Computed values

SiO2 [I41/amd, tetragonal] by rigid-ion Morse (force field) (remark: doubtful: it relaxed to a cell whose proportions differ from the given one's by over 8%) => C44 133.7 GPa
MgSiN2 [R-3m] by PW91 => theoretical lowest direct bandgap 5.233 eV [experimental value: MgSiN2 (Pna21): smallest direct gap 6.35 eV (film, optical transmittance)]
ZnGePAs [I212121, orthorhombic] by PET-OMAD-S (machine-learned potential) => E_f -0.16 eV/atom
GeSi2O6 [C2, monoclinic], -2.4% uniaxial deformation along [100] by PBE (remark: doubtful) => hole effective mass mh* harmonically averaged over directions 3.785 mₑ
B5AlN6 [R3], +1% uniaxial strain along [0001] by GFN1-xTB (tight binding) => volume 6.8 Å³ per atom
2H-ScCuO2 [P63/mmc, hexagonal], in the unit cell of CuInO2 by HSE06 => theoretical bandgap 3.79 eV [experimental value: unstrained ScCuO2 (phase not stated): optical gap 3.3 eV]
ordered Sn0.25Ge0.625Si0.125 [P3m1, trigonal], strained +3.38% in shear between [11-20] and [1-100] by SevenNet-l3i5 (machine-learned potential) => energy relative to the unstrained structure 2.048 meV/atom, shear stress 0.748 GPa
Sb2Se2Te, sheet by r2SCAN => VBM depth below vacuum 5.67 eV